DFT results

According to DFT-PBE, alpha-Ti [P63/mmc] has a volume per atom of 17 Å3/atom. In the lab, it shows a volume of 17.64 Å³/atom (diffraction).
At the PET-OMAD-S (machine-learned potential) level, rhombohedral PbMgSeTe [R3m] shows an E_f of -0.7 eV/atom.
At the DFT (LDA) level, tetragonal AgAlTe2 [I-42d] shows a mh* (harmonic average over directions) of 0.223 m0.
At the DFT-PBEsol level, trigonal Pb3STe2 [P-3m1] shows a bulk modulus B of 49 GPa.
At the MACE-MPA-0 (machine-learned potential) level, cubic LiAg7 [Fm-3m] shows an E_f of -0.1 eV/atom.
At the DFT-r2SCAN level, β-cristobalite SiO2 [I-42d] (-1.5% biaxial strain in the (001) plane) shows an E_strained − E_unstrained of 1.292 meV/atom and an average in-plane normal stress (+ tensile, − compressive) of -0.614 GPa.
According to DFT-PBEsol, tetragonal InBN2 [P-4m2] (-3% biaxial strain in the (001) plane) (remark: doubtful) has a relative permittivity εr (electronic contribution, averaged over directions) of 9.431, a lattice thermal conductivity (κxx + κyy + κzz)/3 at room temperature of 65.66 W m-1 K-1, a κL (⊥ c, 300 K) of 76.09 W m-1 K-1, a lattice thermal conductivity in the c direction at room temperature of 44.81 W m-1 K-1, an average κL at room temperature (isotopically pure) of 66.73 W m-1 K-1 and a polarization-averaged long-wavelength refractive index of 3.071.
At the PET-MAD-S 1.6 (machine-learned potential) level, tetragonal Ti4CN2 [I4/mmm] shows an isotropic shear modulus μ (Hill approximation) of 138.8 GPa, a Young's modulus E in the Hill approximation of 338.9 GPa, a second-order elastic constant C11 of 428.2 GPa, a second-order elastic constant C12 of 104.5 GPa, a second-order elastic constant C13 of 94.91 GPa and a second-order elastic constant C33 of 382.3 GPa.
At the DFT-PBEsol level, CaCd3O4 [Pm-3m] shows a bulk modulus B of 137 GPa.
According to DFT (LDA), tetragonal PbTiO3 [P4mm] has a volume per atom of 12 Å3/atom. Experiment gives it a volume of 12.68 Å³/atom (298 K, diffraction).
At the PET-OMAD-S (machine-learned potential) level, tetragonal KCu2Se2 [I4/mmm] shows a bulk modulus B of 38 GPa.
At the DFT-PBEsol level, hexagonal diamond Si [P63/mmc] shows a calculated band gap of 0.3 eV. When it is measured, the band gap is 1.2 eV (4-layer polytype, optical transmission).
According to r2SCAN+rVV10, rhombohedral ordered Mg0.5Cd0.5Se [R-3m] (on the lattice of MgZnSe2) has a calculated band gap of 1.2 eV.
According to PET-OMAD-S (machine-learned potential), rhombohedral YScIn2N4 [R-3m] has a bulk modulus B of 176 GPa.
According to GW (G0W0@PBE), AlSb [F-43m] (+3% uniaxial strain along [110]) has a calculated minimum direct band gap of 2.084 eV. Experimentally, unstrained AlSb (zincblende, F-43m) has a smallest direct gap of 2.22 eV (298 K, electroreflectance).
According to DFT-PBEsol, rock-salt ScSb [Fm-3m] has a volume per atom of 24 Å3/atom. Measurements on it find a volume of 25.05 Å³/atom (diffraction).
According to GFN1-xTB (tight binding), zincblende BP (at 8 GPa) has a calculated band gap of 2.0 eV. In the lab, BP (F-43m) at ambient pressure shows a band gap of 2.0 eV (300 K).
At the GFN1-xTB (tight binding) level, 2H-SiC [P63mc] (+0.8% biaxial strain in the (11-20) plane) shows a volume per atom of 11 Å3/atom. In experiments on unstrained SiC (P63mc), the volume is 10.34 Å³/atom (diffraction).
According to DFT-r2SCAN, Ti2CGe MAX phase [P63/mmc] (+1% biaxial strain in the (0001) plane) has a volume per atom of 13 Å3/atom.
According to LAK, hcp Lu has an average DOS within approximately ±0.2 eV of the Fermi level of 1.534 states/eV per atom and an average vF of 3.283 10⁵ m/s.
According to DFT-r2SCAN, WMoAgAl5 [P4/mmm] (remark: doubtful) has an average DOS within approximately ±0.2 eV of the Fermi level of 0.123 states/eV per atom.
According to DFT-PBEsol, hexagonal HfWNb2N4 [P-6m2] has a second-order elastic constant C33 of 611.2 GPa, a second-order elastic constant C44 of 154.8 GPa, a Voigt-Reuss-Hill Poisson ratio ν_VRH of 0.269, a polycrystalline longitudinal sound velocity of 6.959 km s⁻¹, a S-wave velocity of the polycrystalline material of 3.913 km s⁻¹ and a ΘD (elastic) of 591.5 K.
According to DFT-PBEsol, Al [Fm-3m] (+0.5% biaxial strain in the (110) plane) (remark: doubtful: the k-mesh, or the interpolation on it, may be too coarse) has a volume per atom of 16 Å3/atom. Experiment gives unstrained Al (Fm-3m) a volume of 16.60 Å³/atom (diffraction).
At the DFT-PBEsol level, hexagonal TaW2N3 [P-62m] shows a second-order elastic constant C44 of 150.9 GPa, a direction-averaged Drude plasma frequency of 6.382 eV, a bare in-plane plasma frequency ωp,ab of 6.303 eV, a ħω_p,c of 6.536 eV, a direction-averaged ρλ of 7.558 10⁻¹⁶ Ω m² and a product of resistivity and electron mean free path in the ab plane of 7.770 10⁻¹⁶ Ω m².
At the DFT-PBEsol level, tetragonal GeS2 [I-42d] shows a lowest zone-centre optic mode frequency (negative when imaginary) of 90.80 cm-1, a lattice thermal conductivity (κxx + κyy + κzz)/3 at room temperature of 4.599 W m-1 K-1, a κL (⊥ c, 300 K) of 3.865 W m-1 K-1, a lattice thermal conductivity in the c direction at room temperature of 6.067 W m-1 K-1 and an average κL at room temperature (isotopically pure) of 4.706 W m-1 K-1.
According to PBEsol+SOC, tetragonal ordered AlAs0.5Sb0.5 [P-4m2] (+1% biaxial strain in the (001) plane) (remark: without LO-TO splitting) has a top zone-centre optical mode of 349 cm-1.
According to DFT-r2SCAN, trigonal ZrMoN [P3m1] has a bulk modulus B of 221 GPa.
According to optB88-vdW, chalcopyrite CuInTe2 (remark: doubtful: the gap is so narrow that the bands may be crossed or inverted) has a calculated band gap of 0.1 eV. As measured, it has a band gap of 1.0 eV.
According to mBJ, layered LiRhO2 has an effective mass of electrons of 1.39 m0.
At the PET-OMAD-S (machine-learned potential) level, tetragonal GaAl2P2As [I-4m2] shows an E_f of -0.5 eV/atom.
At the SevenNet-0 (machine-learned potential) level, trigonal ordered ZnS0.5Se0.5 [P3m1] (+1.6% biaxial strain in the (0001) plane) (remark: without LO-TO splitting) shows a top zone-centre optical mode of 257 cm-1.
At the DFT-PBE level, hcp Hf [P6_3/mmc] (+1% biaxial strain in the (0001) plane) shows a calculated band gap of 0.0 eV. In the lab, unstrained Hf (hcp, P63/mmc) shows a band gap of 0 eV (a metal, no gap).